DFT results

Crystal & Symmetry & System & experimental value & Theory & Remark & Result \\
\hline
rhombohedral AlCu6Ni & R-3m, rhombohedral & - & - & EAM (force field) & - & elastic constant C11 205.6 GPa; elastic constant C12 102.8 GPa; elastic constant C13 76.76 GPa; elastic constant C33 230.3 GPa; elastic constant C44 24.69 GPa \\
tetragonal AlWN & P4/nmm, tetragonal & - & - & PET-OMAD-S (machine-learned potential) & - & elastic constant C11 439.0 GPa; elastic constant C12 176.4 GPa; elastic constant C13 90.42 GPa; elastic constant C33 264.4 GPa; elastic constant C44 -20.26 GPa \\
tetragonal MgGeSi2N4 & I-4, tetragonal & - & - & PET-OMat-S (machine-learned potential) & - & elastic constant C11 255.8 GPa; elastic constant C12 101.7 GPa; elastic constant C13 135.1 GPa; elastic constant C33 149.9 GPa; elastic constant C44 -373.8 GPa \\
cubic cobalt metal (Co) & Im-3m, cubic & - & - & DFT-PBE & doubtful: the cell is unstable against strain in DFT & elastic constant C11 184.0 GPa; elastic constant C12 206.9 GPa; elastic constant C44 131.3 GPa \\
rhombohedral sodium indate (NaInO2) & R-3m, rhombohedral & lattice fixed to that of AgInO2 & - & DFT-PBEsol & - & elastic constant C11 173.9 GPa; elastic constant C12 67.92 GPa; elastic constant C13 65.32 GPa; elastic constant C33 297.5 GPa; elastic constant C44 -37.52 GPa \\
rhombohedral Al2AuPd4Li & R-3m, rhombohedral & - & - & PET-OMat-S (machine-learned potential) & - & elastic constant C11 187.8 GPa; elastic constant C12 119.5 GPa; elastic constant C13 104.7 GPa; elastic constant C33 159.0 GPa; elastic constant C44 28.68 GPa \\
hexagonal InCuAgNi3 & P-6m2, hexagonal & - & - & PET-OMat-S (machine-learned potential) & - & elastic constant C11 153.2 GPa; elastic constant C12 196.7 GPa; elastic constant C13 57.05 GPa; elastic constant C33 267.6 GPa; elastic constant C44 9.83 GPa \\
cuprite red copper oxide & - & - & C11 126.1 GPa (cuprite, 293 K), C12 105 GPa (cuprite, simple cubic, quoted earlier experiment), C44 10.9 GPa (cubic) & rigid-ion Morse (force field) & - & elastic constant C11 105.8 GPa; elastic constant C12 113.9 GPa; elastic constant C44 19.63 GPa \\
Cs3YbF6 & Fm-3m & - & - & DFT-PBE & doubtful: the cell is unstable against strain in DFT & elastic constant C11 54.19 GPa; elastic constant C12 10.16 GPa; elastic constant C44 -52.97 GPa \\
tetragonal CdSbGaS4 & I-4, tetragonal & - & - & PET-OMAD-S (machine-learned potential) & - & elastic constant C11 42.10 GPa; elastic constant C12 33.04 GPa; elastic constant C13 20.16 GPa; elastic constant C33 37.00 GPa; elastic constant C44 -53.84 GPa \\
cubic InNiIrMn & F-43m, cubic & - & - & PET-OMat-S (machine-learned potential) & - & elastic constant C11 155.8 GPa; elastic constant C12 164.7 GPa; elastic constant C44 81.30 GPa \\
tetragonal LiNa2KO2 & I4mm, tetragonal & - & - & DFT-r2SCAN & doubtful: the cell is unstable against strain in DFT & elastic constant C11 68.73 GPa; elastic constant C12 2.14 GPa; elastic constant C13 26.76 GPa; elastic constant C33 70.03 GPa; elastic constant C44 -6.33 GPa \\
cubic ZnRe & Pm-3m, cubic & - & - & MACE-MPA-0 (machine-learned potential) & - & elastic constant C11 159.3 GPa; elastic constant C12 223.8 GPa; elastic constant C44 117.1 GPa \\
rhombohedral lead zirconate titanate 50/50 (Pb2ZrTiO6) & R3m, rhombohedral & - & - & DFT-PBE & doubtful: the cell is unstable against strain in DFT & elastic constant C11 208.9 GPa; elastic constant C12 95.93 GPa; elastic constant C13 55.46 GPa; elastic constant C33 168.5 GPa; elastic constant C44 -4.65 GPa \\
trigonal NbTiSr2Se6 & P-3m1, trigonal & - & - & PET-OMAD-S (machine-learned potential) & - & elastic constant C11 68.64 GPa; elastic constant C12 51.14 GPa; elastic constant C13 23.12 GPa; elastic constant C33 91.86 GPa; elastic constant C44 -22.36 GPa \\
tetragonal TaK2F4Cl2 & P4/mmm, tetragonal & - & - & MACE-MPA-0 (machine-learned potential) & - & elastic constant C11 62.88 GPa; elastic constant C12 16.87 GPa; elastic constant C13 11.13 GPa; elastic constant C33 48.31 GPa; elastic constant C44 10.46 GPa \\
rhombohedral PbMgS2 & R3m, rhombohedral & - & - & DFT-PBE & doubtful: the cell is unstable against strain in DFT & elastic constant C11 50.07 GPa; elastic constant C12 33.38 GPa; elastic constant C13 27.49 GPa; elastic constant C33 63.86 GPa; elastic constant C44 -14.01 GPa \\
tetragonal Zn4HgAs3 & P4/mmm, tetragonal & - & - & PET-OMAD-S (machine-learned potential) & - & elastic constant C11 81.95 GPa; elastic constant C12 15.50 GPa; elastic constant C13 28.69 GPa; elastic constant C33 47.86 GPa; elastic constant C44 -0.92 GPa \\
tetragonal Y2Se2Te & I-4m2, tetragonal & - & - & PET-MAD-S 1.6+D3(BJ) (machine-learned potential) & - & elastic constant C11 68.02 GPa; elastic constant C12 32.10 GPa; elastic constant C13 37.35 GPa; elastic constant C33 105.8 GPa; elastic constant C44 -14.25 GPa \\
hexagonal AlY2P3 & P-6m2, hexagonal & - & - & PET-OMAD-S (machine-learned potential) & - & elastic constant C11 152.3 GPa; elastic constant C12 53.56 GPa; elastic constant C13 46.28 GPa; elastic constant C33 183.0 GPa; elastic constant C44 -59.00 GPa \\
tetragonal Cu2AgPt & P4/mmm, tetragonal & - & - & PET-OMAD-S (machine-learned potential) & - & elastic constant C11 284.2 GPa; elastic constant C12 57.04 GPa; elastic constant C13 153.8 GPa; elastic constant C33 220.2 GPa; elastic constant C44 92.23 GPa \\
Mo2Al2Cu & I4mm & - & - & SevenNet-0 (machine-learned potential) & doubtful: it relaxed to a cell whose proportions differ from the given one's by over 8% & elastic constant C11 176.6 GPa; elastic constant C12 184.8 GPa; elastic constant C13 147.9 GPa; elastic constant C33 233.3 GPa; elastic constant C44 56.69 GPa \\
β-titanium & - & - & - & GFN1-xTB (tight binding) & doubtful: the cell is unstable against strain in DFT & elastic constant C11 107.3 GPa; elastic constant C12 152.7 GPa; elastic constant C44 93.87 GPa \\
cubic AgGa & Pm-3m, cubic & - & - & PET-OMat-S (machine-learned potential) & - & elastic constant C11 37.70 GPa; elastic constant C12 65.39 GPa; elastic constant C44 -1.04 GPa \\
CsCl-type RhTi & - & - & - & DFT-r2SCAN & doubtful: the cell is unstable against strain in DFT & elastic constant C11 148.1 GPa; elastic constant C12 233.3 GPa; elastic constant C44 60.21 GPa \\
tetragonal SnSi3 & P-4m2, tetragonal & lattice fixed to that of GeSi3 & - & GFN1-xTB (tight binding) & - & elastic constant C11 155.1 GPa; elastic constant C12 80.23 GPa; elastic constant C13 99.73 GPa; elastic constant C33 141.5 GPa; elastic constant C44 -18.13 GPa \\
hexagonal CuCdPF & P-6m2, hexagonal & - & - & PET-MAD-S 1.6 (machine-learned potential) & - & elastic constant C11 116.2 GPa; elastic constant C12 120.7 GPa; elastic constant C13 35.81 GPa; elastic constant C33 144.6 GPa; elastic constant C44 12.64 GPa \\
rhombohedral ThP2C & R-3m, rhombohedral & - & - & DFT-PBEsol & doubtful: the cell is unstable against strain in DFT & elastic constant C11 61.63 GPa; elastic constant C12 269.4 GPa; elastic constant C13 52.11 GPa; elastic constant C33 188.5 GPa; elastic constant C44 20.19 GPa \\
hexagonal Y3CF5 & P-62m, hexagonal & - & - & PET-MAD-S 1.6 (machine-learned potential) & - & elastic constant C11 70.34 GPa; elastic constant C12 167.6 GPa; elastic constant C13 -22.53 GPa; elastic constant C33 218.1 GPa; elastic constant C44 1.58 GPa \\
rhombohedral Au3InO2 & R-3m, rhombohedral & - & - & SevenNet-0 (machine-learned potential) & doubtful: it relaxed to a cell whose proportions differ from the given one's by over 8% & elastic constant C11 84.88 GPa; elastic constant C12 72.07 GPa; elastic constant C13 33.14 GPa; elastic constant C33 35.82 GPa; elastic constant C44 -1.81 GPa \\
Nb3Pb & Pm-3m & - & - & DFT-PBEsol & doubtful: the cell is unstable against strain in DFT & elastic constant C11 150.4 GPa; elastic constant C12 175.2 GPa; elastic constant C44 94.90 GPa \\
trigonal InCuAu & P3m1, trigonal & - & - & MACE-MPA-0 (machine-learned potential) & - & elastic constant C11 131.4 GPa; elastic constant C12 84.28 GPa; elastic constant C13 61.32 GPa; elastic constant C33 52.61 GPa; elastic constant C44 -0.05 GPa \\